Ca3Ga2P4 [C2/c, monoclinic] by DFT (r2SCAN) -> computed bandgap 1.30 eV
MoO3 [P212121] by hybrid DFT (HSE06) -> computed minimum vertical gap between the valence and conduction bands 3.12 eV [expt.: MoO3 (orthorhombic alpha-MoO3, Pnma): smallest direct gap = 3.2 eV (nanostructure, diffuse reflectance spectroscopy)]
NiZn3 [P63cm, hexagonal] by DFT (r2SCAN) -> density ρ 7.91 g cm⁻³, E_hull (compound itself excluded from the hull) 60 meV per atom, energy of cohesion 2.41 eV per atom, electronic density of states at the Fermi level N(EF) 0.40 per eV per atom
Mn12Tl3Al14 [P4/mmm] by DFT (r2SCAN) -> computed bandgap 0.00 eV
Hf2ZrNbWC5 [P63mc, hexagonal] by DFT (r2SCAN) -> shear modulus G 202 GPa, tensile modulus 490 GPa
HfSnN2 [P21/m, monoclinic] by DFT (r2SCAN) -> net magnetization 0.00 μB/atom
MnCo3B2(113) surface [Fmm2, orthorhombic] by DFT (r2SCAN) -> E_surf 2.59 J m-2
Rh2Mo3O12 [C2/c, monoclinic] by r²SCAN+U -> atomic volume 16.8 Å³ per atom
Ti3O3N2 [C2/m, monoclinic], Al on the Ti site by r²SCAN, against HSE06's band edges -> donor CTL below the CB minimum 1.48 eV, acceptor transition level relative to the valence band maximum 1.43 eV, deepest defect transition level, from the nearer of the VBM and CBM 1.43 eV
NaZr6C3O6 [P-31m] by DFT (r2SCAN) -> density ρ 5.03 g cm⁻³, E_hull (compound itself excluded from the hull) 140 meV per atom, energy of cohesion 7.06 eV per atom, electronic density of states at the Fermi level N(EF) 0.18 per eV per atom
CaRu2O6(0001) surface [P-31m, trigonal] by r²SCAN+rVV10 (remark: about 0.4 eV less on a face of like energy) -> electron affinity (semilocal DFT) 5.59 eV, ionisation energy I at the semilocal level 6.67 eV
Sc5ZrGe3Se3 [Cm, monoclinic] by RPBE -> H adsorption energy (RPBE) 0.25 eV
Y4Rh3Pt9 [R-3, rhombohedral] by DFT (r2SCAN) -> shear modulus G 66 GPa, tensile modulus 178 GPa
FeTa2O6(101) surface [P42/mnm, tetragonal] by r²SCAN+rVV10 -> E_surf 1.49 J m-2
InAs3O9 [P-1, triclinic] by DFT (r2SCAN) -> net magnetization 0.00 μB/atom
MgZnGeSeBrCl3 [Pm, monoclinic] by DFT (r2SCAN) -> density ρ 3.27 g cm⁻³, E_hull (compound itself excluded from the hull) 28 meV per atom, energy of cohesion 3.15 eV per atom
Li2BaSrSb2 [P-3m1, trigonal] by r²SCANh -> atomic volume 30.0 Å³ per atom
Li2GaRhTi2O8(010) surface [P212121, orthorhombic], on: cation by DFT (r2SCAN) -> adsorption energy of H2O at a cation site -1.15 eV, adsorption energy of NH3 at a cation site -1.63 eV, H2O adsorption energy minus NH3 adsorption energy on a metal/metalloid cation 0.47 eV
BaCaMgTe3 [C2/m] by r²SCAN+rVV10 -> net magnetization 0.00 μB/atom
Mg9In14GeS32 [P1, triclinic] by DFT (r2SCAN) -> net magnetization 0.00 μB/atom
Ag2ZnSiSe4 [I-4, tetragonal] by DFT (r2SCAN) -> bulk modulus B 57 GPa
rhombohedral KNbO3 by hybrid DFT (HSE06) -> computed minimum vertical gap between the valence and conduction bands 4.63 eV
Cr5B4 [P42/mmc], (112) surface, no spin by DFT (PBEsol) -> work function φ 5.15 eV
V4Mo3Tc [R-3m, rhombohedral] by DFT (r2SCAN) -> heat of formation -0.22 eV per atom
Fe6Ga(10-17) surface [R-3m, rhombohedral] by DFT (r2SCAN) -> E_surf 2.25 J m-2
Ag2MgO4 [I41/a, tetragonal] by DFT (r2SCAN) -> net magnetization 0.00 μB/atom
Zn8In3Ga5O20 [P63/mmc, hexagonal] by DD-RSH-CAM with spin-orbit coupling -> computed bandgap 4.46 eV
In2Ru2O7 [Fd-3m, cubic] by r²SCAN+rVV10 -> density ρ 7.31 g cm⁻³, E_hull (compound itself excluded from the hull) 44 meV per atom, energy of cohesion 5.01 eV per atom
Sn5Ge3O12 [R-3, rhombohedral] by DFT (r2SCAN) -> heat of formation -1.64 eV per atom
CdSb2 [I4122, tetragonal] by r²SCAN+rVV10 -> atomic volume 31.4 Å³ per atom
ZrWC2(10-14) surface [R-3m, rhombohedral] by the study of adsorption in HSE06 (starting from r²SCAN's structures) -> hydrogen adsorption energy calculated with the HSE06 hybrid functional -0.13 eV, nitrogen adsorption energy calculated with the HSE06 hybrid functional -0.39 eV, ΔΔE_ads(H − N) from HSE06 hybrid DFT 0.26 eV
LaTe2 [C2/m, monoclinic] by DFT (r2SCAN) -> density ρ 5.98 g cm⁻³, E_hull (compound itself excluded from the hull) 54 meV per atom, energy of cohesion 4.39 eV per atom [expt.: LaTe2 (Fe2As structure, P4/nmm): density = 6.82 g/cm³]